At the DFT (PBEsol) level, CuRu2Sc3 (P-3m1) shows a calculated E_gap of 0.00 eV. At the DFT (PBEsol) level, a neutral vacancy on the iodine sublattice (VI) in lithium iodate (LiIO3) (P3) (30-atom supercell) (remark: doubtful: the moment doesn't fit the electron count, so bands are partly filled on this k-mesh) shows a net magnetic moment of the simulation cell (spin only) of 0.851 μ_B and a largest local magnetic moment (spin contribution) of 0.063 μ_B. At the DFT-LDA level, a freestanding sheet of MoSeTe (R3m) (1-layer-thick film) shows a cleaving energy of 0.26 J/m^2. At the DFT-LDA level, a freestanding sheet of γ-indium monoselenide (R3m) (1-layer-thick film) shows a conduction band minimum below the vacuum level of 4.52 eV. Experiment gives InSe (layered, R3m) an electron affinity of 4.45 eV (few layers). According to MACE-MPA-0 (machine-learned potential), CdSiO3 (R32) has a formation energy per atom of -1.94 eV per atom. Measurements on CdSiO3 (monoclinic, P21/c) find a formation enthalpy of -1189 kJ/mol (298 K). At the PET-MAD-S 1.6 (machine-learned potential) level, Ba2CsI6Rb (Pmn21) shows a transverse sound velocity v_t of the polycrystalline aggregate of 1.181 km s⁻¹ and a Debye temperature (elastic) of 107.4 K. At the DFT (PBE) level, Ge4Li9 (P63/mmc) shows a volume of 15.9 Å^3/atom. Experimentally, Ge4Li9 (Cmcm) has a volume of 16.61 Å³/atom (diffraction). At the SCAN level, hcp aluminum(11-20) surface (9.9-Å-thick slab) shows an electronic density of states near the Fermi level (within about 0.2 eV) of 0.470 states/eV per atom.